Crystal & Space group & Case & experiment & Method & Remark & Highest zone-center phonon frequency [cm⁻¹] \\
\hline
IrRuNi₂Si₄ & No. 6 & - & - & SevenNet-0 (machine-learned potential) & without LO-TO splitting & 382 \\
MgTaNbO₆ & No. 113 & -0.8% axial strain in the [001] direction & - & r2SCAN & without LO-TO splitting & 883 \\
NiInSn & No. 8 & - & - & PET-OMat-S (machine-learned potential) & without LO-TO splitting & 181 \\
zinc-blende GaN & No. 216 & +2.25% axial strain in the [001] direction & unstrained GaN (F-43m): highest zone-centre phonon 552 cm⁻¹ & PBE & without LO-TO splitting & 511 \\
Al₂TeSe & No. 160 & - & - & PET-OMat-S+D3(BJ) (machine-learned potential) & without LO-TO splitting & 443 \\
rutile HfO₂ & - & under biaxial strain of +1.2% in the (001) plane & unstrained HfO2 (P21/c): highest zone-centre phonon 773 cm⁻¹ (Raman scattering) & PBE & without LO-TO splitting & 756 \\
NaPd2O3 & R-3m & - & - & MACE-MPA-0 (machine-learned potential) & without LO-TO splitting & 470 \\
cubic Laves phase Au₂Pb & - & +2% biaxial (001) strain at constant perpendicular cell length & - & PBEsol & without LO-TO splitting & 166 \\
LiNa₂CuSe₂ & No. 187 & - & - & PBEsol & without LO-TO splitting & 460 \\
Ni2TiO4 & Fd-3m & - & - & PET-OMat-S (machine-learned potential) & without LO-TO splitting & 741 \\
GeSnO4 & P21/c & -0.8% biaxial strain in the (001) plane & - & PET-MAD-S 1.6 (machine-learned potential) & without LO-TO splitting & 814 \\
HfSSe & No. 156 & under biaxial strain of -1.2% in the (0001) plane & - & rev-vdW-DF2 & without LO-TO splitting & 303 \\
WMo & No. 67 & P = 12 GPa & - & PET-OMat-S (machine-learned potential) & without LO-TO splitting & 269 \\
GeZrO4 & Pmmn & - & GeZrO4 (I41/a): highest zone-centre phonon 802 cm⁻¹ (powder, Raman spectroscopy) & MACE-MPA-0 (machine-learned potential) & doubtful: it relaxed to a cell whose proportions differ from the given one's by over 8%; without LO-TO splitting & 693 \\
chalcopyrite ZnGeP₂ & - & +1.5% axial strain in the [001] direction & unstrained ZnGeP2 (I-42d): highest zone-centre phonon 399 cm⁻¹ (optical phonon spectroscopy) & PBEsol & without LO-TO splitting & 382 \\
SrTl & Pm-3m & +2.4% biaxial strain in the (001) plane, other dimensions held & - & PBEsol & without LO-TO splitting & 85 \\